Computed values

Within DFT-PBEsol, Sn2Si3C2Ge3 [R3m] (-2.4% biaxial strain in the (0001) plane) is found to have a V/N of 18.4 Å³ per atom. FeNiPdPt [#47] was studied in SevenNet-l3i5 (machine-learned potential), where its V/N equals 13.7 Å³ per atom. InVTe4 [P-6m2] (no spin) was studied in PBE+D3(BJ), where its V/N equals 26.3 Å³ per atom. Within rigid-ion Morse (force field), Cu2O [Pn-3m] is found to have a V/N of 13.0 Å³ per atom. In the lab, it shows a volume of 12.97 Å³/atom (diffraction). Ti3Nb2C2N3 [Imm2] was studied in DFT (r2SCAN), where its V/N equals 10.3 Å³ per atom. Within DFT-PBE, Tl2Pb2CuO6 [I4/mmm] (at 7.5 GPa) is found to have a V/N of 14.4 Å³ per atom. HfO₄Zr [#7] was studied in DFT-PBE, where its V/N equals 11.8 Å³ per atom. S₃SeZr₂ [#156] was studied in PET-OMAD-S+D3(BJ) (machine-learned potential), where its V/N equals 21.0 Å³ per atom.